formula & symmetry & case & observed & theory & result \\
\hline
perovskite MgKF3 & - & - & - & HSEsol & highest Γ phonon frequency (with NAC) 572 cm⁻¹ \\
spinel Cr2HgSe4 & - & - & Debye temperature 540 K (spinel, high temperature range) & BEEF-vdW & longitudinal sound speed 3.74 km/s; vT 1.88 km/s; ΘD 216 K \\
B1 KBr & - & - & electronic permittivity 2.3 & PBE0 & ε∞ 2.39 \\
δ-MoN & P63mc & - & MoN (phase not stated): formation enthalpy -17 kcal/mol & optB88-vdW & formation energy per atom -0.6 eV per atom \\
Nb2K3AsSe11 & Cc, No. 9 & lattice parameters and atomic positions from r2SCAN+rVV10 & - & DFT-HSE06 & calculated electronic band gap 1.9 eV \\
FeB-type PtY & - & - & - & vdW-DF2 & a-axis length 7.324 Å; b-axis length 4.578 Å; c 5.742 Å \\
CsCl-type NiTi & - & - & formation enthalpy -15.9 kcal/mol (CsCl type, 298 K) & HSE06+D3 & formation energy per atom -0.4 eV per atom \\
WCl4 & C2/m, No. 12 & - & formation enthalpy -106 kcal/mol (298 K) & r2SCAN, corrected for spin-orbit coupling & formation energy per atom -1.0 eV per atom \\
spinel ZnGa2O4 & Fd-3m & - & - & revPBE+D3 & calculated smallest direct gap 2.70 eV \\
cerussite (PbCO3) & - & - & a = 5.19 Å (oP20, on the paper's own axes) & DFT (LDA) & a-axis length 5.897 Å; b-axis length 5.102 Å; c 8.440 Å \\
PbMg2 & Fm-3m, No. 225 & r2SCAN-optimized structure & - & QSGW with the vertex & calculated smallest direct gap 0.66 eV \\
1T-VSe2 & - & - & - & PBE+D3 & spin moment at the V site 0.44 Bohr magnetons \\